First-principles data

## LaCoGa5 (space group P4/mmm)
r2SCAN meta-GGA results
mass per unit volume: 7.016 g/cm^3
⟨d_NN⟩: 2.651 Å
a: 4.302 Å
c: 6.988 Å
mean distance d_avg of the 12 nearest atoms from the La site: 3.080 Å

## YTi2N3 (space group I4/mmm)
PBEsol+DMFT results
largest screened d-shell local moment in the paramagnetic phase: 0.113 μB
instantaneous d-shell moment (maximum over sites): 1.419 μB
m*/m_band: 1.214

## C6HI2N3O6 (space group No. 5)
r2SCAN+rVV10 results
volume per atom: 14.8 A^3/atom

## As5B2Ga2Sb (space group No. 44)
MACE-MPA-0 (machine-learned potential) results
bulk modulus B_0: 54 GPa

## B2MgS4 (space group No. 87)
DFT-LDA results
theoretical E_g^dir: 2.061 eV

## CNb (space group No. 187), -1.6% uniaxial strain along [0001]
SevenNet-0 (machine-learned potential) results
volume per atom: 11.8 A^3/atom
measured: unstrained CNb (Fm-3m): volume 11.16 Å³/atom (diffraction)

## Ti4Ru6Bi2SbAs (space group Cm), -3% biaxial strain in the (001) plane
r2SCAN meta-GGA results
E_strained − E_unstrained: 31.79 meV per atom
mean in-plane stress σ_∥ (positive = tensile): -10.10 GPa

## Au2CdGeS4 (space group Pmn21), +1.6% biaxial strain in the (100) plane
DFT (PBEsol) results
volume per atom: 22.6 A^3/atom

## Ag2SiO3 (space group P212121), +1.6% uniaxial strain along [010]
MACE-MPA-0+D3(BJ) (machine-learned potential) results
E_strained − E_unstrained: 0.327 meV per atom
uniaxial stress (+ tensile, − compressive): 0.475 GPa

## C26H8Cl2F14N2O4 (space group No. 2)
evGW0@r2SCAN results
theoretical E_gap: 3.94 eV

## Cd6InSb (space group No. 139), on the lattice of Au6InSb
SevenNet-0 (machine-learned potential) results
C11: 152.2 GPa
C12: 86.28 GPa
C13: 123.4 GPa
C33: 270.2 GPa
C44: 2.92 GPa

## TaRh (space group P4/nmm)
HSE06 hybrid DFT results
remark: doubtful: it includes the strain energy of another functional's geometry
E_form: -0.57 eV atom⁻¹

## C4CoCsO4 (space group No. 82)
HSE06 hybrid DFT results
theoretical E_gap: 5.04 eV

## CdF4H2 (space group No. 12)
DSH results
theoretical E_g^dir: 10.41 eV

## O1-NiO2 (space group P-3m1), +3% uniaxial strain along [0001]
PBEsol+DMFT results
largest screened d-shell local moment in the paramagnetic phase: 0.019 μB
instantaneous d-shell moment (maximum over sites): 1.191 μB

## Mn2S2SeSn (space group No. 12)
HSE06 hybrid DFT results
remark: not the ground state
highest spin moment of any atom: 4.023 μB

## C2I4 (space group No. 14), at 2 GPa
rev-vdW-DF2 results
volume per atom: 28.5 A^3/atom

## C10H6Ga2F4N4 (space group No. 12)
rVV10 results
remark: doubtful
orientationally averaged effective hole mass (harmonic average): 2.227 m₀

## BaCl6Ni (space group No. 166), at 2 GPa
HSE06 hybrid DFT results
theoretical E_g^dir: 0.901 eV
median photon energy hν for optical transitions: 2.779 eV

## Sn9Si2C (space group P3m1), -0.8% uniaxial strain along [1-100]
GFN1-xTB (tight binding) results
E_strained − E_unstrained: -0.379 meV per atom
uniaxial stress (+ tensile, − compressive): -0.009 GPa

## C30H36Br2N2O4 (space group P-1)
vdW-DF2 results
orientationally averaged effective hole mass (harmonic average): 3.522 m₀

## C3Y4 (space group No. 220)
r2SCAN meta-GGA results
volume per atom: 17.5 A^3/atom

## F8NbSc (space group No. 38)
DFT (PBEsol) results
static ε_r: 13.3

## Ir4MnTa3 (space group No. 65)
optPBE-vdW results
remark: doubtful: it includes the strain energy of another functional's geometry
E_form: -0.56 eV atom⁻¹